crystal	symmetry	case	method	remark	result	measured
AgAuTi₄	Cmmm	-	r2SCAN meta-GGA	-	mean density of states in a window of roughly ±0.2 eV centred on EF 0.515 states/eV per atom	-
PtTe	R-3m	+0.8% (0001) biaxial strain	HISS	-	mean density of states in a window of roughly ±0.2 eV centred on EF 0.370 states/eV per atom; mean magnitude of the group velocity on the Fermi surface 9.670 10⁵ m/s	-
Ti4Si3Ge	Cmmm	-	r2SCAN meta-GGA	-	mean density of states in a window of roughly ±0.2 eV centred on EF 0.506 states/eV per atom	-
CuCrTe₄	P2/m	-3% (100) biaxial strain	DFT (PBEsol)	-	mean density of states in a window of roughly ±0.2 eV centred on EF 0.482 states/eV per atom; spin polarization around the Fermi energy -13.56 %; largest local magnetic moment (spin contribution) 2.539 Bohr magnetons; energy relative to the unstrained structure 11.07 meV per atom; mean in-plane normal stress in the tension-positive convention -2.254 GPa	-
AgZn	P-3m1	-	DFT (PBEsol)	-	mean density of states in a window of roughly ±0.2 eV centred on EF 0.276 states/eV per atom; mean magnitude of the group velocity on the Fermi surface 10.06 10⁵ m/s; polarization-averaged intraband plasma energy 8.246 eV; bare in-plane plasma frequency ωp,ab 7.995 eV; intraband plasma frequency ωp (E ∥ c) 8.725 eV; mean ρ0 × λ over crystal directions 9.233 10⁻¹⁶ Ω m²	-
MgSc2O	R-3m	-	HSE06 hybrid DFT	-	mean density of states in a window of roughly ±0.2 eV centred on EF 0.444 states/eV per atom; mean magnitude of the group velocity on the Fermi surface 3.922 10⁵ m/s; Hill shear modulus 47.45 GPa; E_VRH 119.4 GPa; single-crystal elastic constant C11 185.6 GPa; single-crystal elastic constant C12 37.00 GPa	-
cubic calcium ferrate(IV)	-	constrained to the SrFeO₃ lattice	optB88-vdW	-	mean density of states in a window of roughly ±0.2 eV centred on EF 0.243 states/eV per atom; spin polarization around the Fermi energy -34.16 %; largest local magnetic moment (spin contribution) 2.815 Bohr magnetons	CaFeO3 (Pnma): ordered moment = 3.5 μB (for Fe, the larger of two Fe moments, in a spiral model, at 15 K, by neutron diffraction, on a powder)
Pt₂Hf₂Sr	I4/mmm	-	DFT (PBEsol)	-	mean density of states in a window of roughly ±0.2 eV centred on EF 0.573 states/eV per atom; Hill shear modulus 43.48 GPa; E_VRH 115.4 GPa; single-crystal elastic constant C11 189.8 GPa; single-crystal elastic constant C12 75.28 GPa; single-crystal elastic constant C13 83.49 GPa	-
Pd2CuSn	P4/mmm	-	HISS+SOC	-	mean density of states in a window of roughly ±0.2 eV centred on EF 0.380 states/eV per atom; mean magnitude of the group velocity on the Fermi surface 6.880 10⁵ m/s	-
Ag₂Cu₃Ni	P-3m1	uniaxial strain ∥ [0001]: +2%, transverse dimensions constant	OFR2	-	mean density of states in a window of roughly ±0.2 eV centred on EF 0.469 states/eV per atom; energy relative to the unstrained structure 3.611 meV per atom; uniaxial stress (+ tensile, − compressive) 4.288 GPa	-
Ta2Ni3Ir	R-3m	-	r²SCAN+rVV10	doubtful: the average over energy may be far from the value at the Fermi level itself, and can even change the other way	mean density of states in a window of roughly ±0.2 eV centred on EF 1.019 states/eV per atom	-
CsKO2Cl	Cm	on the lattice of CsRbO2Cl	r2SCAN meta-GGA	-	mean density of states in a window of roughly ±0.2 eV centred on EF 1.889 states/eV per atom	-
In₂ZnAg	Amm2	-	WC	-	mean density of states in a window of roughly ±0.2 eV centred on EF 0.326 states/eV per atom; mean magnitude of the group velocity on the Fermi surface 11.40 10⁵ m/s	-
SnGe	P-6m2	-	optPBE-vdW	-	mean density of states in a window of roughly ±0.2 eV centred on EF 0.054 states/eV per atom	-
AlB2-type chromium diboride	P6/mmm	-	DFT (PBEsol)	-	mean density of states in a window of roughly ±0.2 eV centred on EF 0.853 states/eV per atom; mean magnitude of the group velocity on the Fermi surface 2.690 10⁵ m/s; spin polarization around the Fermi energy 57.39 %; largest local magnetic moment (spin contribution) 0.596 Bohr magnetons	ordered moment = 0.5 μB (for Cr, in a cycloidal order, by neutron scattering, on a very thin sample)
hexagonal magnesium diboride	-	[1-100], [11-20] shear strain component = +3%	WC	-	mean density of states in a window of roughly ±0.2 eV centred on EF 0.235 states/eV per atom; mean magnitude of the group velocity on the Fermi surface 8.366 10⁵ m/s; energy relative to the unstrained structure 4.874 meV per atom; shearing stress (τ) 5.298 GPa	-